Formula; Space group; lab value; Theory; Result
Hf2TiTa2OsAu2; Pmma; -; GGA-PBEsol; "shear modulus 65 GPa; Young's modulus 176 GPa"
Ba3BeO3(O2); Pma2; -; GGA-PBEsol; formation energy -2.4 eV per atom
MgCu2I4; P-3m1; -; r²SCAN+rVV10; bulk modulus 22 GPa
V6Ba10O25(10-10) surface; P-6; -; r²SCAN; surface energy 0.6 J/m²
ottemannite Sn2S3; -; band gap 1.1 eV (single crystal, XPS and inverse photoemission); r²SCAN+rVV10; calculated band gap 0.8 eV
GaPtMg2; Fm-3m; -; r²SCAN; net magnetic moment 0.0 μB per atom
ZrSe5; Cmcm; -; optB86b-vdW; "density 5.14 g/cm³; energy above competing phases 19 meV/atom; states at Fermi level 0.01 per eV per atom"
GaK2IO6; Fm-3m; -; r²SCAN; net magnetic moment 0.0 μB per atom